Computed values

At the HSE level, β-CoO4S shows a theoretical E_g^dir of 5.04 eV.

According to HSE, monoclinic C16H8Br2O4 (C2/c, #15) has a theoretical E_g^dir of 4.36 eV and a theoretical E_g^SOC of 4.35 eV.

According to r2SCAN+rVV10, triclinic O7P4S (P-1, #2) has a shear modulus of 7.5 GPa, a tensile modulus of 18.6 GPa, a Poisson's coefficient ν of 0.25, a mass per unit volume of 2.46 g/cm³, a bulk modulus of 11.5 GPa and a universal elastic anisotropy index of 1.5.

At the r²SCAN level, monoclinic Li2O3Pb (C2/c, #15) shows an energy separation between the two highest valence bands of 0.00 eV.

At the r²SCAN level, tetragonal Ag12Al3Zn (P4/mmm, #123) shows a mean Bader charge on silver atoms of -0.28 e, a mean Bader charge on zinc atoms of 0.32 e and a mean Bader charge on aluminum atoms of 1.01 e.

At the r²SCAN level, trigonal Ga2LaRh2Sc (P-3m1, #164) shows a R(450 nm) of 46 %, a R(550 nm) of 50 %, a R(633 nm) of 56 % and a R(650 nm) of 56 %.

According to HSE, α-MnSe (Fm-3m) has a theoretical E_g^dir of 3.07 eV. When MnSe (F-43m) is measured, the band gap is 3.4 eV (film).

At the r2SCAN shifted to the HSE06 gap level, hexagonal FeGaNd3S7 (P63, #173) shows a long-wavelength index of refraction of 2.41, a high-frequency dielectric constant ε_∞ of 5.79, an optical constant n at 589 nm of 2.50, a long-wavelength birefringence of 0.031, a birefringence at 589 nm of 0.047 and a photon energy hν at the 1 per micron onset of direct absorption of 3.41 eV.